r2SCAN+rVV10 gives HfTe (space group P-6m2) a mean atomic volume of 23.2 Å^3/atom.
r²SCAN predicts that Sr3CaNb2O9 (space group P-3c1) has a mean atomic volume of 13.8 Å^3/atom.
r2SCAN+D4 predicts that PSBr (space group Ama2) has a mean atomic volume of 29.0 Å^3/atom.
r2SCAN+rVV10 gives AsPSe3 (space group R3m) a mean atomic volume of 22.0 Å^3/atom.
r2SCAN+rVV10 predicts that Mg2SnCl6 (space group P-31m) has a mean atomic volume of 24.9 Å^3/atom.
r2SCAN+U predicts that Tl3Mn5O14 (space group R-3m) has a mean atomic volume of 10.7 Å^3/atom.
r2SCAN+rVV10 predicts that PNS2 (space group C2) has a mean atomic volume of 18.9 Å^3/atom.
HSE gives NaCuSe (space group P4/nmm) a mean atomic volume of 19.1 Å^3/atom. When it is measured, the volume is 19.11 Å³/atom (diffraction).
r2SCAN+D4 predicts that YSCl (space group Pmmn) has a mean atomic volume of 26.9 Å^3/atom.
r²SCAN gives YRh2B2 (space group I4/mmm) a mean atomic volume of 13.7 Å^3/atom.
r2SCAN+rVV10 predicts that BaHgTe2 (space group I41/amd) has a mean atomic volume of 37.2 Å^3/atom.
r2SCAN+rVV10 gives Ge2TeSe (space group P21/c) a mean atomic volume of 26.3 Å^3/atom.
r²SCAN gives AuCrS4 (space group P2/m) a mean atomic volume of 19.5 Å^3/atom.
r²SCAN predicts that CaBeSi (space group P63/mmc) has a mean atomic volume of 19.0 Å^3/atom.
r²SCAN predicts that Hf3Mo3BeAs2 (space group P-62m) has a mean atomic volume of 16.3 Å^3/atom.
GGA-PBEsol predicts that MoReO6 (space group P4mm) has a mean atomic volume of 13.4 Å^3/atom.
r2SCAN+rVV10 gives KAs2F7 (space group Fmm2) a mean atomic volume of 15.8 Å^3/atom.
r²SCAN gives Li2PbTeO6 (space group R3) a mean atomic volume of 10.9 Å^3/atom.
r2SCAN+rVV10 predicts that CsZnAs (space group Cmcm) has a mean atomic volume of 35.9 Å^3/atom.
r²SCAN gives CaAl2ThO6 (space group Pmc21) a mean atomic volume of 10.6 Å^3/atom.
HSE predicts that rutile-type manganese(II) fluoride has a mean atomic volume of 13.2 Å^3/atom. In experiments on MnF2 (P42/mnm), the volume is 13.10 Å³/atom (diffraction).
GGA-PBEsol gives Hf2CN (space group R-3m) a mean atomic volume of 11.8 Å^3/atom.
HSE predicts that Cd2SnSe4 (space group I-4) has a mean atomic volume of 29.3 Å^3/atom.
r2SCAN+rVV10 gives Sb(SO4)F (space group P21/m) a mean atomic volume of 15.4 Å^3/atom.